Calculations on BeNa2Se2 (Ibam) with r2SCAN+rVV10 yield a volume per atom of 20.6 Å³/atom.

With HSE06, we obtain for vanadium monoxide (Pmmn) a volume per atom of 9.8 Å³/atom. Experiment gives VO (Fm-3m) a volume of 8.57 Å³/atom (diffraction).

Calculations on Hf5K4O12 (P-3m1) with r2SCAN+rVV10 yield a volume per atom of 14.2 Å³/atom.

With r2SCANh, we obtain for Mg16O48Sn15Zr (R3) a volume per atom of 11.2 Å³/atom.

Calculations on C4DyNd (C2/m) with r2SCAN yield a volume per atom of 14.8 Å³/atom.

With r2SCAN, we obtain for beryllium diphosphide (C2/c) a volume per atom of 15.8 Å³/atom.

Calculations on GaNb3Si (Pmc21) with r2SCAN yield a volume per atom of 16.3 Å³/atom.

Calculations on NbO4Sr2 (Cmce) with r2SCAN yield a volume per atom of 14.6 Å³/atom.

With HSE06, we obtain for bismuth oxyselenide (I4/mmm) a volume per atom of 18.4 Å³/atom. Measurements on it find a volume of 18.49 Å³/atom (diffraction).

Calculations on BN3Zr4 (Pm-3m) (NSP calculation) with r2SCAN yield a volume per atom of 12.6 Å³/atom.

With r2SCAN, we obtain for ErAu2 (I4/mmm) a volume per atom of 20.2 Å³/atom. Experiment gives ErAu2 (I4/mmm) a volume of 19.94 Å³/atom (diffraction).

Calculations on DyP2Ru2 (I4/mmm) with r2SCAN yield a volume per atom of 15.5 Å³/atom.

Calculations on Ag2PtSe (Cmcm) with r2SCAN yield a volume per atom of 18.8 Å³/atom.

Calculations on Y2FeCrO6 (P21/c) with r2SCAN+rVV10 yield a volume per atom of 11.0 Å³/atom.

Calculations on AsO48Pm15Se8 (P1) with r2SCAN yield a volume per atom of 13.0 Å³/atom.

With r2SCAN, we obtain for α-strontium manganite (P63/mmc) a volume per atom of 11.6 Å³/atom. As measured, SrMnO3 (P63/mmc) has a volume of 11.64 Å³/atom (diffraction).

With r2SCAN, we obtain for Fe6Ga6Li (Immm) a volume per atom of 13.9 Å³/atom.

Calculations on AgInTe3Zn (Cm) with HSE06+D3 yield a volume per atom of 30.6 Å³/atom.

Calculations on Mg3AuAl4(HPO4)4(PO4)4·8H2O (P1) with r2SCAN yield a volume per atom of 10.2 Å³/atom.

Calculations on CuCdSb (F-43m) with r2SCAN yield a volume per atom of 20.9 Å³/atom.

Calculations on Cu2GeTeS2 (Cc) with r2SCAN yield a volume per atom of 20.9 Å³/atom.

Calculations on DyNi4In6 (I-42m) with r2SCAN yield a volume per atom of 19.0 Å³/atom.

With r2SCAN, we obtain for PtRu2 (R-3m) a volume per atom of 14.1 Å³/atom.

With r2SCAN, we obtain for Hf4GaSi (P4/mcc) a volume per atom of 19.1 Å³/atom.